Simulation summary

When Al₃As₃Ga₂P₂(100) surface [Imm2, #44] (4.0 Å thin film) is calculated with PBE+D3, the electron affinity χ is 3.43 eV. When a sheet of WSeTe [Pm] (2 layers) is calculated with r2SCAN+D3(BJ), the theoretical band-gap energy is 1.24 eV. When the (100) surface of ZrO2 [P42/nmc] (7.2 Å film) is calculated with DFT (PBE) (remark: doubtful: the cells may differ in a second way, such as a distortion that only some of them made, so their differences needn't come from the stated change), the electron affinity χ is 2.56 eV. In the lab, ZrO2 (phase not stated) shows an electron affinity of 2.5 eV. When In on a lattice site (In_Si) in β-tin Si (doped with 3.12% indium) is calculated with DFT (PBEsol) (remark: doubtful), the mean density of states in a window of roughly ±0.4 eV centred on E_F is 0.378 states/eV per atom. We ran DFT (LDA) on a neutral Al vacancy (V_Al) (next to 4 As) in Al₄As₃P [Amm2, #38] (64-atom supercell, referenced to the pure elements) (remark: doubtful: it includes the strain energy of another functional's geometry) and found that its ΔE_f is 4.44 eV. We ran DFT (LDA) on the (001) surface of fcc Ir [Fm-3m] (17.3 Å film) and found that its E_vac − E_F is 5.64 eV. In the lab, the (001) surface of Ir (Fm-3m) shows a work function of 5.67 eV (fcc, single crystal, (001) face). When L10 CuNi(110) surface (6.9 Å thin film) is calculated with DFT (r2SCAN), the theoretical band-gap energy is 0.00 eV. We ran PET-OMAD-S (machine-learned potential) on Ag₃Pt [Pm-3m, #221] and found that its bulk modulus is 145 GPa. We ran DFT (PBE) on a neutral W-on-Ti antisite (next to 3 Ti, 12 W and 1 Zr) in HfZrTi2W8 [P3m1] (36-atom cell, from the pure elements) and found that its ΔE_f is 1.04 eV. When Co₂FePt(110) surface [Pmmm, #47] (6.3 Å thin film) is calculated with DFT (PBEsol), the mean density of states in a window of roughly ±0.2 eV centred on E_F is 1.102 states/eV per atom, the spin polarisation of the electronic states near the Fermi level is -71.54 % and the largest local magnetic moment (spin contribution) is 2.851 Bohr magnetons. When HfMoN₂(11-20) surface [P-6m2, #187] (7.4 Å thin film) is calculated with DFT (PBE), the specific surface energy is 2.07 J/m^2. We ran DFT (LDA) on GeO₄Si [P-42₁m, #113] and found that its mean atomic volume is 8.3 A^3/atom. When Al₂NbRu₄Ti [R-3m, #166] is calculated with DFT (PBEsol), the bulk modulus is 238 GPa. We ran DFT (PBEsol) on Sr2ScTaO6 [Fm-3m] and found that its bulk modulus is 167 GPa. We ran DFT (PBEsol) on MoO₆Re [P4/mmm, #123] and found that its mean atomic volume is 13.4 A^3/atom. When CrCuSe₂(11-20) surface [R3m, #160] (5.5 Å thin film) is calculated with PET-OMat-S (machine-learned potential), the specific surface energy is 0.48 J/m^2. When a 2D sheet of Pt₂S₂SeTe [P3m1, #156] (1 monolayer) is calculated with DFT (LDA) (remark: doubtful: it includes the strain energy of another functional's geometry), the E_f is -0.35 eV/atom. When a sheet of CrPS4 [C2/m] (2 layers) is calculated with DFT (LDA), the electron affinity χ is 5.17 eV. We ran DFT (r2SCAN) on Cl at the Se position (Cl_Se) (site 3 of 6) in HgSe₆Zn₅ [Pm, #6] (doped with 8.33% chlorine) and found that its lattice parameter a is 7.120 Å, its cell length b is 4.077 Å, its c is 10.06 Å, its mean distance between the dopant and its 4 nearest neighbours is 2.676 Å and its lattice volume change on a per-atom basis is 2.334 %. We ran HSE06@PBE on the (11-20) surface of wurtzite ZnS [P63mc] (7.6 Å film) and found that its theoretical band-gap energy is 3.94 eV. Measurements on bulk ZnS (P63mc) find a band gap of 3.87 eV. We ran HSE06@PBE on the (111) surface of Rb2PtI6 [Fm-3m] (12.9 Å film) and found that its theoretical minimum vertical band gap is 1.441 eV. Experimentally, bulk Rb2PtI6 (Fm-3m) has an optical gap of 1.33 eV (powder). When AlLuNiRe(110) surface [F-43m, #216] (6.7 Å thin film) is calculated with vdW-DF, the E_vac − E_F is 3.46 eV. When Al₃NiSc₂ [P-3m1, #164] is calculated with DFT (PBE), the theoretical band-gap energy is 0.00 eV. We ran MACE-MPA-0 (machine-learned potential) on Li4ZrPbO6 [C2] and found that its mean atomic volume is 10.9 A^3/atom. We ran r2SCAN+D4 on InAlAsSb [R3m] and found that its mean density of states in a window of roughly ±0.2 eV centred on E_F is 0.413 states/eV per atom and its average v_F is 8.133 10⁵ m/s. When Al₆As₅P [Pm, #6] is calculated with DFT (r2SCAN), the directional harmonic mean hole mass ⟨1/m_h*⟩⁻¹ is 0.282 m0. We ran DFT (LDA) on a neutral Mg vacancy (V_Mg) in F₄MgZn [Cmmm, #65] (24 atoms per supercell) and found that its net magnetic moment of the simulation cell (spin only) is 2 Bohr magnetons and its largest local magnetic moment (spin contribution) is 0.194 Bohr magnetons. When Ni₅Pd(001) surface [P2/m, #10] (6.1 Å thin film) is calculated with DFT (PBEsol), the E_vac − E_F is 5.16 eV. When a neutral Hf vacancy (V_Hf) in HfO₄Sn [Cmmm, #65] (24 atoms per supercell) is calculated with DFT (PBE), the average outward relaxation of the first-neighbor shell around the defect is 0.160 Å and the largest host-atom relaxation distance is 0.185 Å. We ran hybrid DFT (HSE06) on galena (PbS) and found that its theoretical band-gap energy is 0.77 eV. Experimentally, it has a band gap of 0.41 eV (cubic, 298 K). When Si substituting for N in Ga4PN3 [P-43m] (1 in 12) is calculated with MACE-MPA-0 (machine-learned potential), the energy of substitution is 1.92 eV. When As at the Se position (As_Se) in 2H-Se₂W [P6₃/mmc, #194] (1-in-16 replacement) is calculated with DFT (LDA) (remark: doubtful: it includes the strain energy of another functional's geometry), the energy of substitution is 1.49 eV.